rhombohedral BiInO3 in R3c; r2SCANh; calculated bandgap: 4.28 eV
orthorhombic LiSb3O4Br2 in Amm2; HSE06; calculated bandgap: 2.50 eV
α′-NaV2O5; HSE06; calculated bandgap: 1.54 eV; vs measured: optical gap = 0.9 eV (single crystal, 300 K, ellipsometry)
rhombohedral KLi6AsSe2 in R-3m; r2SCAN; calculated bandgap: 2.36 eV
LaGaOS2 in Pbcm; r2SCAN; calculated bandgap: 2.33 eV; vs measured: band gap = 3.0 eV (diffuse reflectance)
orthorhombic BeCr3O6 in Pmn21; r2SCAN+U; calculated bandgap: 0.41 eV
tetragonal LiCl in P42/mnm; r2SCAN; calculated bandgap: 6.61 eV; vs measured: LiCl (NaCl structure, Fm-3m): band gap = 9.4 eV
hexagonal CsVF3 in P63/mmc; r2SCAN+U+rVV10; calculated bandgap: 3.21 eV
tetragonal Li9(CN2)4(N3) in I-4; GW (G0W0 from HSE06); calculated bandgap: 6.98 eV
CdZnS2 in I-42d; r2SCANh; calculated bandgap: 2.61 eV
tetragonal Tl3Cl5 in P-42m; HSE06; calculated bandgap: 2.54 eV
BiIn2Te2 in R-3m; HSE06; calculated bandgap: 0.00 eV
orthorhombic K2PbO3 in Cmc21; an optimally tuned hybrid with spin-orbit coupling; calculated bandgap: 3.54 eV
half-Heusler ScPdBi in F-43m; HSE06; calculated bandgap: 0.35 eV
LiSrN2 in Pnma; r2SCAN; calculated bandgap: 0.00 eV
HgAl2S4 in I-4; HSE06; calculated bandgap: 3.13 eV
orthorhombic CoMn2O4 in Imma; r2SCAN+U+rVV10; calculated bandgap: 0.44 eV
triclinic Sr2CoWO6 in P-1; r2SCAN+U; calculated bandgap: 2.43 eV
tetragonal CsSrSb in P4/nmm; HSE06; calculated bandgap: 1.88 eV
hexagonal Hf5CuSn3 in P63/mcm; PBEsol; calculated bandgap: 0.00 eV
orthorhombic Cs2PtAs2 in Cmcm; an optimally tuned hybrid with spin-orbit coupling; calculated bandgap: 2.07 eV
orthorhombic Bi2O2S in Pnma; HSE06; calculated bandgap: 1.55 eV
tetragonal RbCuC2 in P42/mmc; DD-r2SCANH with spin-orbit coupling; calculated bandgap: 4.06 eV
orthorhombic LiVCl3 in Cmcm; PBE; calculated bandgap: 1.62 eV
cubic HfTaMo2 in Fm-3m; PBE; calculated bandgap: 0.00 eV
monoclinic TiV2TcO8 in C2/m; r2SCAN+U; calculated bandgap: 0.26 eV
tetragonal AcRh2P2 in I4/mmm; r2SCAN; calculated bandgap: 0.00 eV
scheelite-type PbWO4 in I41/a; DD-r2SCANH with spin-orbit coupling; calculated bandgap: 4.92 eV; vs measured: band gap = 4.7 eV (thermoluminescence and photocurrent)
monoclinic Mg3SbAs in C2/m; HSE06+D3; calculated bandgap: 1.53 eV
monoclinic Rb2TlLuF6 in P21; HSE06; calculated bandgap: 6.16 eV
orthorhombic LiLa2NiO5 in Cmcm; r2SCAN; calculated bandgap: 0.00 eV
orthorhombic RbAlH2 in Pnma; HSE06; calculated bandgap: 1.63 eV